When BaAg2S2 (I4/mmm) is calculated with GGA-PBE, the energy of formation is -0.95 eV/atom.
We ran LDA on cubic HgPb3F8 (#221) and found that its volume is 15.5 Å³/atom.
We ran HSE06@PBE on MgAl2O4 spinel (uniaxial [001] strain of -2%) and found that its calculated band gap is 7.11 eV.
We ran GGA-PBEsol on B33 ZrNi (Cmcm) and found that its lattice constant a is 3.257 Å, its lattice constant b is 9.872 Å, its lattice constant c is 4.020 Å, its density is 7.704 g/cm³ and its mean distance to the nearest neighbour is 2.618 Å. Measurements on it find a = 3.262, b = 9.972, c = 4.103 Å (orthorhombic Cmcm, 300 K, powder XRD, on the paper's own axes).